AlTi₂N [P6₃/mmc]
functional: DFT (PBE)
unit-cell edge length a: 2.994 angstrom
cell length c: 13.63 angstrom
measured: a = 2.989, c = 13.614 Å (powder)

Ni3PtGeSi3 [Pm]
functional: r2SCAN meta-GGA
heat of formation: -0.47 eV/atom

MoC, thin film exposing the (112̄0) face, ca. 7 Å thick, outermost carbon exchanged for silicon
functional: DFT (PBE)
mean distance to the closest neighbouring atom: 2.251 angstrom
geometric thickness (center to center of the outermost atoms): 7.024 angstrom
minimum distance d_min from a substitution site to any atom in the rest of the slab: 2.598 angstrom

Al₂Ga₂InAs₅(112̄0) surface [R3m], t_film = 6.1 Å
functional: DFT-LDA
remark: doubtful: it includes the strain energy of another functional's geometry
surface energy: 0.82 J m-2

AlAs, thin film exposing the (110) face, ca. 8 Å thick, outermost arsenic exchanged for antimony
functional: HSE06 hybrid DFT
computed minimum direct band gap: 1.625 eV

Ta2W2Mo [I4mm], Nb substituting for Ta (next to 4 Mo, 5 Ta and 5 W), under +3% of biaxial strain in the (001) plane, 10% Nb
functional: DFT (PBE)
unit-cell edge length a: 3.319 angstrom
cell length c: 15.79 angstrom
avg. dopant–NN distance (14 neighbors): 3.021 angstrom
ΔV/V (per-atom volumes): 0.029 %

2H-SiC [P63mc], (10-10) surface, 13.3 Å film, hydrogen-capped
functional: r2SCAN meta-GGA
computed minimum direct band gap: 3.403 eV
measured: bulk SiC (cubic, F-43m): smallest direct gap 6.0 eV (300 K)

KFe2S3 [Cmcm], (110) surface, 20.0 Å film
functional: r2SCAN meta-GGA
remark: doubtful
surface energy: 0.18 J m-2

Zr₂CN [P4/mmm], Hf replacing Zr (next to 6 C), doped with 4.17% hafnium
functional: DFT (PBEsol)
near-Fermi-level density of states (DOS, window half-width ≈ 0.4 eV): 0.263 states/eV per atom

Sn₂GeSSe₅ [Cm], 2D sheet, number of layers: 3
functional: DFT-LDA
remark: doubtful
E_vac − E_VBM: 6.14 eV

InSc₂YN₄ [R3̄m]
functional: PET-OMat-S (machine-learned potential)
elastic constant C44: 91.18 GPa

K2PtF6 [P-3m1], (10-10) surface, 5.1 Å film
functional: r2SCAN meta-GGA
computed minimum direct band gap: 2.864 eV

zinc-blende CdTe [F-43m], Bi substituting for Te, 1 in 16
functional: HSE06 hybrid DFT
remark: doubtful
net magnetic moment of the simulation cell (spin only): 1 μB

TiZrSi₂O₈ [P4̄m2]
functional: PW91
volume: 22.4 Å³/atom

InAl₃Ni₂Co₂ [I4mm]
functional: revPBE
near-Fermi-level density of states (DOS, window half-width ≈ 0.4 eV): 0.552 states/eV per atom

Mo₃NbS₇Se [P3m1]
functional: GFN1-xTB (tight binding)
remark: doubtful: it relaxed to a cell whose proportions differ from the given one's by over 8%
near-Fermi-level density of states (DOS, window half-width ≈ 0.4 eV): 0.258 states/eV per atom